DFT results

- AlGaCu₂Te₄ (I4̄), biaxially strained by +1% in the (001) plane: DFT (PBEsol) lattice constant a 6.055 Å, lattice constant c 11.82 Å, density 5.628 g/cm³, mean distance to the nearest neighbour 2.578 Å, shortest distance from Te to its first shell of neighbours 2.554 Å, longest distance from Te to its first shell of neighbours 2.650 Å
- MoSeTe (P-6m2): rev-vdW-DF2 lattice constant a 3.422 Å, lattice constant c 13.59 Å, density 7.291 g/cm³, mean distance to the nearest neighbour 2.642 Å
- Cr₄Tb₇B₉ (C2/m): DFT (PBE) lattice constant a 12.30 Å, lattice constant b 5.204 Å, lattice constant c 12.06 Å, β of the conventional cell 115.1 °
- Zr₃HfO₈ (C2/m): r2SCAN meta-GGA lattice constant a 11.91 Å, lattice constant b 3.590 Å, lattice constant c 6.218 Å, density 7.361 g/cm³, mean distance to the nearest neighbour 2.189 Å, β of the conventional cell 100.0 °
- Cr3V2N5 (R-3m), at 15 GPa: DFT (PBEsol) lattice constant a 2.892 Å, lattice constant c 33.55 Å, density 6.725 g/cm³, mean distance to the nearest neighbour 1.991 Å, mean distance from the Cr site to its 6 nearest neighbours 2.003 Å
- In₅AsSb₄ (P4/mmm): DFT-LDA lattice constant a 3.835 Å, lattice constant c 16.62 Å, density 7.717 g/cm³, mean distance to the nearest neighbour 3.150 Å
- Cu4CoNiSn2 (Amm2), -2.4% uniaxial strain along [001]: DFT (PBE) lattice constant a 4.352 Å, lattice constant b 5.397 Å, lattice constant c 9.363 Å, density 9.199 g/cm³, mean distance to the nearest neighbour 2.581 Å, shortest distance from Cu to its first shell of neighbours 2.534 Å
- Nb3WO8 (P2/m), -2% biaxial strain in the (001) plane: r2SCAN meta-GGA lattice constant a 4.860 Å, lattice constant b 2.773 Å, lattice constant c 10.14 Å, density 7.175 g/cm³, mean distance to the nearest neighbour 1.990 Å, shortest distance from Nb to its first shell of neighbours 1.995 Å
- MoCo₆Sr₄O₁₆ (Fmm2): PBE+U lattice constant a 13.81 Å, lattice constant b 13.82 Å, lattice constant c 9.794 Å
- ZrHfPb₂O₆ (P4/mmm), under 16 GPa: DFT (PBE) lattice constant a 4.056 Å, lattice constant c 8.114 Å, density 9.703 g/cm³, mean distance to the nearest neighbour 2.192 Å, shortest distance from O to its first shell of neighbours 2.017 Å, longest distance from O to its first shell of neighbours 2.040 Å
- Cu₂Pt (C2/m), biaxially strained by +3% in the (001) plane: DFT (PBE) lattice constant a 11.76 Å, lattice constant b 2.806 Å, lattice constant c 5.200 Å, density 12.93 g/cm³, mean distance to the nearest neighbour 2.571 Å, shortest distance from Cu to its first shell of neighbours 2.562 Å
- NiCoO₂ (R3̄m): DFT (PBEsol) lattice constant a 2.846 Å, lattice constant c 15.05 Å, density 7.063 g/cm³, mean distance to the nearest neighbour 2.059 Å, shortest distance from Ni to its first shell of neighbours 2.051 Å, longest distance from Ni to its first shell of neighbours 2.051 Å
- ScGe₂SbTe₅ (P3m1), biaxially strained by +1% in the (0001) plane: rev-vdW-DF2 lattice constant a 4.257 Å, lattice constant c 16.91 Å, density 5.942 g/cm³, mean distance to the nearest neighbour 2.940 Å, shortest distance from Sb to its first shell of neighbours 2.982 Å, longest distance from Sb to its first shell of neighbours 3.274 Å
- CaV2As2 (P-3m1), +0.75% biaxial strain in the (0001) plane: DFT (PBE) lattice constant a 3.974 Å, lattice constant c 7.273 Å, density 4.872 g/cm³, mean distance to the nearest neighbour 2.587 Å, shortest distance from Ca to its first shell of neighbours 2.974 Å, longest distance from Ca to its first shell of neighbours 2.974 Å
- Ga₂SbBi (P4mm), under 6 GPa: PBE+D3(BJ) lattice constant a 4.604 Å, lattice constant c 4.192 Å, density 8.785 g/cm³, mean distance to the nearest neighbour 2.854 Å, mean distance from the Ga site to its 12 nearest neighbours 3.170 Å
- V₂Nb₂Ta₂C₅N (Pm), biaxially strained by -2% in the (001) plane: DFT (PBEsol) lattice constant a 4.934 Å, lattice constant b 5.713 Å, lattice constant c 5.118 Å, density 9.321 g/cm³, mean distance to the nearest neighbour 2.066 Å, shortest distance from Nb to its first shell of neighbours 2.124 Å
- Sn₂NiAg₅ (Pm), biaxially strained by -0.5% in the (100) plane: DFT (PBEsol) lattice constant a 5.021 Å, lattice constant b 4.623 Å, lattice constant c 5.891 Å, density 10.15 g/cm³, mean distance to the nearest neighbour 2.800 Å, shortest distance from Sn to its first shell of neighbours 2.761 Å
- GeHf₂O₆ (C222), under 1 GPa: DFT (PBEsol) lattice constant a 5.964 Å, lattice constant b 10.01 Å, lattice constant c 6.461 Å, density 4.527 g/cm³, mean distance to the nearest neighbour 1.821 Å, shortest distance from O to its first shell of neighbours 1.737 Å
- Cd₃MgTe₄ (Cm), biaxially strained by -1.2% in the (010) plane: DFT (PBEsol) lattice constant a 16.71 Å, lattice constant b 4.629 Å, lattice constant c 7.803 Å, density 5.426 g/cm³, mean distance to the nearest neighbour 2.781 Å, shortest distance from Cd to its first shell of neighbours 2.786 Å
- GaCoPr (Pnma): DFT (PBE) lattice constant a 7.414 Å, lattice constant b 4.591 Å, lattice constant c 6.800 Å [lab value: a = 6.757, b = 4.598, c = 7.405 Å (diffraction, on the paper's own axes)]
- Cs2Pb2Cl3Br3 (P-4m2): DFT (PBEsol) lattice constant a 5.748 Å, lattice constant c 11.49 Å, density 4.488 g/cm³, mean distance to the nearest neighbour 3.086 Å
- SnCuMg (F4̄3m): DFT (PBEsol) lattice constant a 6.156 Å, density 5.881 g/cm³, mean distance to the nearest neighbour 2.666 Å [lab value: a = 6.224 Å (diffraction)]
- GeSi5N8 (I-4): r2SCAN meta-GGA lattice constant a 6.489 Å, lattice constant c 6.532 Å, density 3.925 g/cm³, mean distance to the nearest neighbour 1.745 Å, shortest distance from Si to its first shell of neighbours 1.728 Å, longest distance from Si to its first shell of neighbours 1.759 Å
- NiMnZnO₄ (P4₃22): PBE+U lattice constant a 6.058 Å, lattice constant c 8.192 Å